Computed values

C15 LaRh2 (Fd-3m)
functional: PBE
volume per atom: 19.0 Å^3/atom
expt.: volume 18.49 Å³/atom (diffraction)

CaCdSe$_{4}$C$_{4}$N$_{4}$ (#2), gap: HSE06, wavelength: 589, thickness: 500
functional: an independent-particle absorption spectrum (r2SCAN, shifted to HSE06's gap)
calculated energy of the absorption threshold above the fundamental gap: 0.18 eV
variation of the optical absorption onset with polarisation: 0.10 eV

Cu$_{2}$SrGe$_{2}$ (#139)
functional: phonons alone in r2SCAN, at 300 K
r2SCAN electron mean free path at 300 K: 12.0 nm

Cd$_{2}$MgCa (#225)
functional: r²SCAN
volume per atom: 23.9 Å^3/atom